Simulation summary

Calculations on NbSn$_2$ in I4/mcm with DFT-PBEsol (remark: without LO-TO splitting) yield a highest Γ-point phonon frequency of 240 cm-1. With MACE-MPA-0 (machine-learned potential), we obtain for CuTe$_4$Zn$_3$ in P$\bar{4}$3m (-2% isotropic strain within the (110) plane) (remark: without LO-TO splitting) a highest Γ-point phonon frequency of 174 cm-1. Calculations on RbMgP3O6 in R3 with MACE-MPA-0 (machine-learned potential) (remark: without LO-TO splitting) yield a highest Γ-point phonon frequency of 995 cm-1. With SOGGA, we obtain for As$_3$BiIn$_4$ in Amm2 (remark: without LO-TO splitting) a highest Γ-point phonon frequency of 211 cm-1. Calculations on MoRh in P2/m with DFT-PBEsol (remark: without LO-TO splitting) yield a highest Γ-point phonon frequency of 247 cm-1. Calculations on CoSi in Pnma with DFT-PBEsol (remark: without LO-TO splitting) yield a highest Γ-point phonon frequency of 466 cm-1. Experiment gives CoSi (P213) a highest zone-centre phonon of 420 cm⁻¹ (single crystal, infrared reflectivity). With DFT-HSE06, we obtain for ordered In$_{0.75}$Ga$_{0.25}$P$_{0.75}$As$_{0.25}$ in Pm (-2.25% isotropic strain within the (001) plane) (remark: without LO-TO splitting) a highest Γ-point phonon frequency of 361 cm-1. With DFT-PBEsol, we obtain for CrNTa in P4/nmm (using the ZrCrN cell parameters) (remark: without LO-TO splitting) a highest Γ-point phonon frequency of 564 cm-1. With r2SCAN+D3(BJ), we obtain for monoclinic As$_2$Se$_3$ in P2$_1$/c (remark: without LO-TO splitting) a highest Γ-point phonon frequency of 284 cm-1. Calculations on AsP$_2$RbZn$_4$ in P4/mmm with DFT (LDA) (remark: without LO-TO splitting) yield a highest Γ-point phonon frequency of 318 cm-1. With DFT-PBEsol, we obtain for In$_2$S in C2/m (remark: without LO-TO splitting) a highest Γ-point phonon frequency of 216 cm-1. With rVV10, we obtain for delta-GaSe in P6$_3$mc (+1% [1$\bar{1}$00] uniaxial strain) (remark: without LO-TO splitting) a highest Γ-point phonon frequency of 286 cm-1. As measured, unstrained GaSe (ε, P-6m2) has a highest zone-centre phonon of 308 cm⁻¹ (298 K, A1' mode, Raman). With Stillinger-Weber (force field), we obtain for ordered Zn$_{0.5}$Hg$_{0.5}$Se in Cm (+2% strain along the [001] axis, no transverse cell relaxation) (remark: without LO-TO splitting) a highest Γ-point phonon frequency of 308 cm-1. Calculations on Ga$_2$S$_2$Te in I4$_1$md (-1.5% [100] uniaxial strain) with DFT-r2SCAN (remark: without LO-TO splitting) yield a highest Γ-point phonon frequency of 386 cm-1. With DFT-PBEsol, we obtain for Ba$_2$BrH$_3$ in P$\bar{3}$m1 (remark: without LO-TO splitting) a highest Γ-point phonon frequency of 898 cm-1. Calculations on Ir$_2$Si in Fm$\bar{3}$m with vdW-DF3-opt1 (remark: without LO-TO splitting) yield a highest Γ-point phonon frequency of 381 cm-1. With DFT-PBEsol, we obtain for ordered BaSrTiTe$_{3.5}$Se$_{0.5}$ in P1 (at 4 GPa) (remark: without LO-TO splitting) a highest Γ-point phonon frequency of 354 cm-1. With DFT-r2SCAN, we obtain for SbTe$_2$ in C2/m (remark: without LO-TO splitting) a highest Γ-point phonon frequency of 168 cm-1. With DFT-PBEsol, we obtain for AgAlLaY in F$\bar{4}$3m (remark: without LO-TO splitting) a highest Γ-point phonon frequency of 211 cm-1. With DFT-PBEsol, we obtain for CrFe2Rh in I4/mmm (remark: doubtful; without LO-TO splitting) a highest Γ-point phonon frequency of 263 cm-1. Calculations on Au$_2$LaZn$_3$ in P6/mmm with SevenNet-l3i5 (machine-learned potential) (remark: without LO-TO splitting) yield a highest Γ-point phonon frequency of 168 cm-1. Calculations on LaCuTe in P-6m2 with HSE12 (remark: without LO-TO splitting) yield a highest Γ-point phonon frequency of 197 cm-1. Calculations on BiHf$_2$NaO$_6$ in Imm2 with HISS+SOC (remark: without LO-TO splitting) yield a highest Γ-point phonon frequency of 828 cm-1. With DFT (LDA), we obtain for SrOs2O6 in P-31m (+1.5% biaxial strain in the (0001) plane, other dimensions held) (remark: without LO-TO splitting) a highest Γ-point phonon frequency of 676 cm-1. With r2SCAN+D3(BJ), we obtain for CdS$_3$Sn in R$\bar{3}$ (using the ZnSnS$_3$ cell parameters) (remark: without LO-TO splitting) a highest Γ-point phonon frequency of 368 cm-1. With DFT-HSE06, we obtain for Ca2HfZrP4 in P2/m (remark: without LO-TO splitting) a highest Γ-point phonon frequency of 336 cm-1. With DFT-PBEsol, we obtain for AsHgSbSn in R3m (remark: without LO-TO splitting) a highest Γ-point phonon frequency of 212 cm-1. With DFT-PBEsol, we obtain for Li$_3$PS$_4$ in I$\bar{4}$2m (remark: without LO-TO splitting) a highest Γ-point phonon frequency of 529 cm-1. With DFT (LDA), we obtain for ε-NTi$_2$ (-3% isotropic strain within the (110) plane) (remark: without LO-TO splitting) a highest Γ-point phonon frequency of 763 cm-1. Calculations on WNbC2 in R3m with DFT-r2SCAN (remark: without LO-TO splitting) yield a highest Γ-point phonon frequency of 716 cm-1. With AM05, we obtain for L12 Fe$_3$Pt (remark: without LO-TO splitting) a highest Γ-point phonon frequency of 292 cm-1. Calculations on Cu$_2$GeMgSeTe$_3$ in Cm with DFT-PBEsol (remark: without LO-TO splitting) yield a highest Γ-point phonon frequency of 271 cm-1.